At the PBEsol level, WC-type NbN in P6̄m2 (at 2.5 GPa) shows an elastic modulus C33 of 828.5 GPa, an elastic modulus C44 of 240.4 GPa, an isotropic Poisson ratio (VRH) of 0.227, an aggregate compressional wave velocity VP of 8.864 km/s, a polycrystalline transverse sound velocity of 5.267 km/s and a Debye temperature from elastic constants of 791.3 K. In experiments on NbN (hexagonal epsilon-NbN, P63/mmc) at ambient pressure, the Poisson's ratio is 0.272 (ceramic, 300 K, ultrasonic interferometry), the longitudinal speed of sound is 8.77 km/s (ceramic, 300 K, ultrasonic interferometry), the transverse speed of sound is 4.91 km/s (ceramic, 300 K, ultrasonic interferometry) and the Debye temperature is 738 K (ceramic, 300 K, from elastic constants, ultrasonic interferometry). According to PBEsol, tetragonal B₂AsBi in P4̄m2 has an elastic modulus C33 of 201.1 GPa, an elastic modulus C44 of 100.2 GPa, an isotropic Poisson ratio (VRH) of 0.181, an aggregate compressional wave velocity VP of 5.405 km/s, a polycrystalline transverse sound velocity of 3.374 km/s and a Debye temperature from elastic constants of 433.2 K. According to HSE06, tetragonal CuAuYSi₂ in I4̄m2 has an elastic modulus C33 of 228.9 GPa, an elastic modulus C44 of 88.28 GPa, an isotropic Poisson ratio (VRH) of 0.255, an aggregate compressional wave velocity VP of 5.269 km/s, a polycrystalline transverse sound velocity of 3.023 km/s and a Debye temperature from elastic constants of 388.8 K. At the HISS+SOC level, trigonal V₂ZrBaO₈ in P3̄m1 shows an elastic modulus C33 of 99.83 GPa, an elastic modulus C44 of 28.80 GPa, an isotropic Poisson ratio (VRH) of 0.311, an aggregate compressional wave velocity VP of 5.456 km/s, a polycrystalline transverse sound velocity of 2.859 km/s and a Debye temperature from elastic constants of 373.8 K. According to PBEsol, tetragonal Al₅Ru₃ in P4mm has an elastic modulus C33 of 192.5 GPa, an elastic modulus C44 of 74.14 GPa, an isotropic Poisson ratio (VRH) of 0.252, an aggregate compressional wave velocity VP of 6.244 km/s, a polycrystalline transverse sound velocity of 3.596 km/s and a Debye temperature from elastic constants of 486.0 K. According to HSE06, tetragonal ZnIr₂Si in P4/mmm has an elastic modulus C33 of 262.0 GPa, an elastic modulus C44 of 93.61 GPa, an isotropic Poisson ratio (VRH) of 0.319, an aggregate compressional wave velocity VP of 4.933 km/s, a polycrystalline transverse sound velocity of 2.541 km/s and a Debye temperature from elastic constants of 357.4 K. At the Hartree-Fock level, trigonal K₅RbP₂ in P3m1 shows an elastic modulus C33 of 30.18 GPa, an elastic modulus C44 of 5.26 GPa, an isotropic Poisson ratio (VRH) of 0.298, an aggregate compressional wave velocity VP of 3.587 km/s, a polycrystalline transverse sound velocity of 1.925 km/s and a Debye temperature from elastic constants of 187.6 K. According to HSE06, trigonal PbGe₂Si₅ in P3m1 has an elastic modulus C33 of 159.4 GPa, an elastic modulus C44 of 38.16 GPa, an isotropic Poisson ratio (VRH) of 0.260, an aggregate compressional wave velocity VP of 5.444 km/s, a polycrystalline transverse sound velocity of 3.099 km/s and a Debye temperature from elastic constants of 361.9 K. At the LDA level, rhombohedral TiCdN₂ in R3̄m shows an elastic modulus C33 of 360.3 GPa, an elastic modulus C44 of 32.98 GPa and an isotropic Poisson ratio (VRH) of 0.346. At the PBEsol level, hexagonal TiNb₄CN₄ in P6̄m2 shows an elastic modulus C33 of 803.4 GPa, an elastic modulus C44 of 156.7 GPa, an isotropic Poisson ratio (VRH) of 0.246, an aggregate compressional wave velocity VP of 8.592 km/s, a polycrystalline transverse sound velocity of 4.989 km/s and a Debye temperature from elastic constants of 751.4 K. As measured, TiNb4CN4 (alloy, Fm-3m) has a Poisson's ratio of 0.24 (sound velocity). At the HSE06 level, tetragonal Bi₂Sn₂ZrTi in P4mm shows an elastic modulus C33 of 173.6 GPa, an elastic modulus C44 of 53.37 GPa, an isotropic Poisson ratio (VRH) of 0.227, an aggregate compressional wave velocity VP of 4.242 km/s, a polycrystalline transverse sound velocity of 2.520 km/s and a Debye temperature from elastic constants of 289.3 K. At the PBEsol level, tetragonal Cu₂CaP₄ in I4/mmm shows an elastic modulus C33 of 115.6 GPa, an elastic modulus C44 of 14.36 GPa, an isotropic Poisson ratio (VRH) of 0.384, an aggregate compressional wave velocity VP of 5.610 km/s, a polycrystalline transverse sound velocity of 2.438 km/s and a Debye temperature from elastic constants of 315.3 K. According to PBEsol, tetragonal ZrTi₄HfN₆ in P4/mmm has an elastic modulus C33 of 583.9 GPa, an elastic modulus C44 of 144.5 GPa, an isotropic Poisson ratio (VRH) of 0.233, an aggregate compressional wave velocity VP of 8.392 km/s, a polycrystalline transverse sound velocity of 4.953 km/s and a Debye temperature from elastic constants of 753.3 K. According to PBEsol, tetragonal Sr₄PBiO in I4mm has an elastic modulus C33 of 78.03 GPa, an elastic modulus C44 of 25.30 GPa, an isotropic Poisson ratio (VRH) of 0.235, an aggregate compressional wave velocity VP of 4.039 km/s, a polycrystalline transverse sound velocity of 2.377 km/s and a Debye temperature from elastic constants of 256.6 K. According to PBEsol, Y2VAsO8 in I-4m2 has an elastic modulus C33 of 320.3 GPa, an elastic modulus C44 of 53.69 GPa, an isotropic Poisson ratio (VRH) of 0.326, an aggregate compressional wave velocity VP of 6.755 km/s, a polycrystalline transverse sound velocity of 3.433 km/s and a Debye temperature from elastic constants of 486.1 K. According to PBEsol, TiCuAl4 in I4/mmm has an elastic modulus C33 of 188.3 GPa, an elastic modulus C44 of 57.68 GPa, a direction-averaged ωp of 4.083 eV, a free-carrier plasma energy in the ab plane of 3.652 eV, an intraband plasma frequency ωp (E ∥ c) of 4.832 eV and a direction-averaged ρλ of 10.97 10⁻¹⁶ Ω m².